rVV10 predicts that CFN (Imm2) (remark: doubtful) has a hole mass (harmonic mean over directions) of 3.581 m_e.
r²SCAN+D3(BJ) predicts that C2I4O2Pt2 (C2/c) (remark: doubtful) has a hole mass (harmonic mean over directions) of 1.887 m_e.
optPBE-vdW predicts that Lu2ZnNi2 (Immm) has a volume of 17.7 Å³/atom.
DFT-LDA predicts that Ca2Pd4AgSb3 (P-4m2) (remark: doubtful: it includes the strain energy of another functional's geometry) has a formation energy of -0.66 eV/atom.
DFT-LDA gives bulk Janus 2H-MoSSe a volume of 17.5 Å³/atom.
PET-MAD-S 1.6+D3(BJ) (machine-learned potential) predicts that KSbF6 (Fm-3m) (+1% uniaxial deformation along [001]) has an energy relative to the unstrained cell of 0.374 meV/atom and a uniaxial stress, positive in tension of 0.513 GPa.
GGA-PBEsol predicts that Rb2NaNbO4 (I-42m) (remark: without LO-TO splitting) has a highest zone-center phonon of 781 cm-1.
r²SCAN gives Pt7GeSi6 (P4/mmm) a theoretical band gap of 0.00 eV.
In the lab, TaCo2 (Fd-3m) shows a volume of 12.59 Å³/atom (diffraction). MACE-MPA-0 (machine-learned potential) gives cubic Laves phase TaCo2 a volume of 12.7 Å³/atom.
r²SCANh gives InS (Pnnm) an onset of strong absorption (10 per μm) of 2.823 eV, a reflectance at 589 nm of 24.84 %, a refractive index at 589 nm of 2.987, a refractive index at 193 nm of 2.003 and an extinction coefficient at 193 nm of 2.019.
PET-OMat-S (machine-learned potential) predicts that AgCuAuSn (Pmmm) has a shear modulus (Hill average) of 15.26 GPa, a Young's modulus (Hill average) of 43.30 GPa, a Poisson's ratio (Hill average) of 0.419, a longitudinal speed of sound in a polycrystal of 3.104 km/s, a transverse speed of sound in a polycrystal of 1.161 km/s and an elastic Debye temperature of 150.1 K.
PBE+U predicts that Ca2Eu2Ni3B5 (C2/m) has a volume of 18.5 Å³/atom.
rev-vdW-DF2 predicts that CuRuBr6 (C2/m) (remark: doubtful) has a volume of 26.3 Å³/atom.
v2-sregTM predicts that WCo3 (R-3m) has a magnetic moment of 0.25 μB/atom.
BEEF-vdW predicts that NiSn4 (P3121) (fixed IrSn4 cell) has a density of states within about 0.4 eV of the Fermi level of 0.482 states/eV per atom.
SCAN+rVV10 gives La2Ir3NiP4 (P-4m2) a density of states within about 0.2 eV of the Fermi level of 0.558 states/eV per atom.
SevenNet-l3i5 (machine-learned potential) gives Mo2Ga2C (P63/mmc) an elastic constant C44 of 16.83 GPa, a Poisson's ratio (Hill average) of 0.396, a longitudinal speed of sound in a polycrystal of 4.997 km/s, a transverse speed of sound in a polycrystal of 2.072 km/s and an elastic Debye temperature of 284.1 K.
r²SCAN predicts that Mn3Co4Si (P4/mmm) has a formation energy of -0.31 eV/atom.
r²SCAN gives Ru7Al (P-6m2) a volume of 13.6 Å³/atom.
SevenNet-0 (machine-learned potential) gives K2ZnSnSe4 (I-42m) (fixed Tl2ZnSnSe4 cell) a shear modulus (Hill average) of 7.35 GPa, a Young's modulus (Hill average) of 19.41 GPa, an elastic constant C11 of 26.30 GPa, an elastic constant C12 of 13.13 GPa, an elastic constant C13 of 8.57 GPa and an elastic constant C33 of 54.11 GPa.
GGA-PBEsol predicts that LiC2Se2 (C2/m) has a shear modulus (Hill average) of 4.83 GPa, a Young's modulus (Hill average) of 13.22 GPa, a Poisson's ratio (Hill average) of 0.367, a longitudinal speed of sound in a polycrystal of 2.729 km/s, a transverse speed of sound in a polycrystal of 1.252 km/s and an elastic Debye temperature of 153.9 K.
GGA-PBEsol gives Ag3AsS4 (Pmn21) (at 1.5 GPa) an electron effective mass of 0.16 m_e.
AM05 gives Y5PAs4 (Immm) (on the lattice of La5PAs4) a density of states within about 0.2 eV of the Fermi level of 0.090 states/eV per atom.
As measured, unstrained Sr2Ta2O7 (Cmc21) has a volume of 13.84 Å³/atom (diffraction). SevenNet-l3i5 (machine-learned potential) predicts that Sr2Ta2O7 (Cmc21) ((001)-plane biaxial strain: +2%) has a volume of 14.8 Å³/atom.
r²SCAN+rVV10 gives SnGe3Se3Te (Pm) ((001)-plane biaxial strain: +2.4%) a hole mass (harmonic mean over directions) of 0.523 m_e, an energy relative to the unstrained cell of 6.387 meV/atom and a mean in-plane stress, positive in tension of 1.625 GPa.
GGA-PBEsol gives CrAl (Fd-3m) ((110)-plane biaxial strain: +1.5%) a density of 5.081 g/cm³, a mean distance to the nearest neighbour of 2.527 Å, a shortest distance from Al to its first shell of neighbours of 2.547 Å, a longest distance from Al to its first shell of neighbours of 2.573 Å and a strain normal to the (110) plane of -1.074 %.
r²SCAN gives LiLuCl4 (I41/a) ((100)-plane biaxial strain: +1.2%) (remark: doubtful) a hole mass (harmonic mean over directions) of 1.118 m_e.
SCAN gives InLaPd2 (R-3m) a density of states within about 0.2 eV of the Fermi level of 0.503 states/eV per atom and a mean Fermi velocity of 6.137 10⁵ m/s.
r²SCAN gives Sc8C2N2Se3S (C2/m) ((001)-plane biaxial strain: -3%) a volume of 15.0 Å³/atom.
r²SCAN0 predicts that triclinic CaGe2O5 has a theoretical smallest direct gap of 5.746 eV and a median energy of the optical transitions of 13.37 eV.
MACE-MPA-0 (machine-learned potential) gives Ti2PSe2 (R-3m) (remark: doubtful: it includes the strain energy of another functional's geometry) a formation energy of -1.13 eV/atom.
HSE predicts that Nb2AlN (P63/mmc) (+2.4% equibiaxial strain in (10-10), other strain components zero) has a density of states within about 0.2 eV of the Fermi level of 0.234 states/eV per atom, an energy relative to the unstrained cell of 23.63 meV/atom and a mean in-plane stress, positive in tension of 10.78 GPa.